Calculated properties

r²SCAN predicts that triclinic Hg2Cd4S4TeSe (P1) (+4.5% equibiaxial strain in (001)) (remark: without LO-TO splitting) has an ω_max(Γ) of 264 cm⁻¹.

PBEsol gives tetragonal PdLaSi (I41md) (uniaxial [110] strain of +1.5%) (remark: without LO-TO splitting) an ω_max(Γ) of 322 cm⁻¹.

r²SCAN gives monoclinic InAuPd4 (C2/m) (P = 12 GPa) (remark: without LO-TO splitting) an ω_max(Γ) of 225 cm⁻¹.

PBEsol predicts that CoGe (Pnma) (-1% biaxial strain in the (010) plane) (remark: without LO-TO splitting) has an ω_max(Γ) of 309 cm⁻¹.

r²SCAN gives Ga3AlP3Sb (Cm) (remark: without LO-TO splitting) an ω_max(Γ) of 415 cm⁻¹.

r²SCAN+rVV10 gives trigonal MoCrSn2S8 (P3m1) (remark: not the ground state; doubtful: differences from other cells or methods may come from unequal k-meshes, smearings or other settings; without LO-TO splitting) an ω_max(Γ) of 419 cm⁻¹.

PBEsol gives wurtzite ZnS (P63mc) (+2% biaxial strain in the (10-10) plane) (remark: without LO-TO splitting) an ω_max(Γ) of 321 cm⁻¹. In the lab, unstrained ZnS (F-43m) shows a highest zone-centre phonon of 277 cm⁻¹ (Raman scattering at room temperature).

PBEsol gives triclinic ordered NaCd0.5Zn1.5Al0.5Ga0.5Te4 (P1) (remark: without LO-TO splitting) an ω_max(Γ) of 312 cm⁻¹.

r²SCAN predicts that hexagonal ordered Si0.5Sn0.5 (P63mc) (+1% equibiaxial strain in (0001)) (remark: without LO-TO splitting) has an ω_max(Γ) of 350 cm⁻¹.

r²SCAN predicts that antiperovskite Mn4N (Pm-3m) (+1% uniaxial strain along [001]) (remark: without LO-TO splitting) has an ω_max(Γ) of 577 cm⁻¹.

MACE-MPA-0+D3(BJ) (machine-learned potential) gives tetragonal TaHfAlO6 (P42nm) (remark: without LO-TO splitting) an ω_max(Γ) of 825 cm⁻¹.

r²SCAN predicts that rhombohedral TeO3 (R-3c) (P = 2 GPa) (remark: without LO-TO splitting) has an ω_max(Γ) of 868 cm⁻¹.

PBEsol gives tetragonal TiAg2CdS4 (I-4) (remark: without LO-TO splitting) an ω_max(Γ) of 400 cm⁻¹.

PET-MAD-S 1.6 (machine-learned potential) predicts that rhombohedral ZnNa4As2 (R-3m) (remark: without LO-TO splitting) has an ω_max(Γ) of 339 cm⁻¹.

HSE06 gives AgCd2GaTe4 (I-42m) (-0.5% biaxial strain in the (001) plane) (remark: without LO-TO splitting) an ω_max(Γ) of 198 cm⁻¹.

MACE-MPA-0 (machine-learned potential) gives Mn2NiMoO6 (R3) (remark: without LO-TO splitting) an ω_max(Γ) of 590 cm⁻¹.

PBEsol gives trigonal GaSnAgF6 (P312) (-2% equibiaxial strain in (11-20)) (remark: without LO-TO splitting) an ω_max(Γ) of 493 cm⁻¹.

PBEsol gives tetragonal NiCo4Sc5 (P4/mmm) (uniaxial [100] strain of +1.6%) (remark: without LO-TO splitting) an ω_max(Γ) of 308 cm⁻¹.

PET-OMat-S (machine-learned potential) predicts that orthorhombic Pd2Ta (Immm) (uniaxial [001] strain of -2.25%) (remark: without LO-TO splitting) has an ω_max(Γ) of 207 cm⁻¹.

r²SCAN gives orthorhombic InO (Immm) (remark: without LO-TO splitting) an ω_max(Γ) of 529 cm⁻¹.

PBEsol gives cubic CuAgRhTa (F-43m) (remark: without LO-TO splitting) an ω_max(Γ) of 189 cm⁻¹.

r²SCAN gives Cd2Zn3S4Te (R3m) (remark: without LO-TO splitting) an ω_max(Γ) of 334 cm⁻¹.

PET-OMat-S (machine-learned potential) predicts that tetragonal AlGa2Ir3 (P4/mmm) (remark: without LO-TO splitting) has an ω_max(Γ) of 348 cm⁻¹.

r²SCAN gives orthorhombic ordered Hg0.75Zn0.25Se0.25Te0.75 (Pmm2) (+1.6% equibiaxial strain in (001)) (remark: without LO-TO splitting) an ω_max(Γ) of 174 cm⁻¹.

PBEsol gives cubic SnMgF6 (Fm-3m) (remark: without LO-TO splitting) an ω_max(Γ) of 639 cm⁻¹.

PET-OMAD-S (machine-learned potential) gives trigonal Al2GaPN2 (P3m1) (remark: without LO-TO splitting) an ω_max(Γ) of 659 cm⁻¹.

HSE06 predicts that rhombohedral ordered Cd0.75Zn0.25Se (R3m) (P = 1 GPa) (remark: without LO-TO splitting) has an ω_max(Γ) of 227 cm⁻¹.

r²SCAN predicts that cubic RuTiWV (F-43m) (remark: without LO-TO splitting) has an ω_max(Γ) of 304 cm⁻¹.

r²SCAN+D3(BJ) predicts that orthorhombic CClN (Pmmn) (P = 6 GPa) (remark: without LO-TO splitting) has an ω_max(Γ) of 2288 cm⁻¹. In experiments on CClN (Pmmn) at ambient pressure, the highest zone-centre phonon is 2210 cm⁻¹ (polycrystal, 78 K, Raman).

PET-OMAD-S (machine-learned potential) predicts that trigonal ZnPb5Se2Te4 (P3m1) (remark: without LO-TO splitting) has an ω_max(Γ) of 184 cm⁻¹.

PET-OMAD-S (machine-learned potential) predicts that hexagonal CuMgP (P63mc) (remark: doubtful: it relaxed to a cell whose proportions differ from the given one's by over 8%; without LO-TO splitting) has an ω_max(Γ) of 337 cm⁻¹.

r²SCAN predicts that orthorhombic MnTiTa (Imma) (remark: without LO-TO splitting) has an ω_max(Γ) of 418 cm⁻¹.